First-principles data

PET-OMAD-S+D3(BJ) (machine-learned potential) gives Al5 In1 N6 (No. 157) an average volume per atom of 11.0 Å³ per atom. r²SCAN predicts that F1 La1 S1 (No. 194) has an average volume per atom of 19.6 Å³ per atom. Experimentally, F1 La1 S1 (P4/nmm) has a volume of 19.09 Å³/atom (diffraction). r²SCAN gives H6 K2 Sn1 (No. 225) an average volume per atom of 15.4 Å³ per atom. PET-OMat-S+D3(BJ) (machine-learned potential) predicts that ordered Rb0.5K0.5AuSe (No. 164) has an average volume per atom of 27.9 Å³ per atom.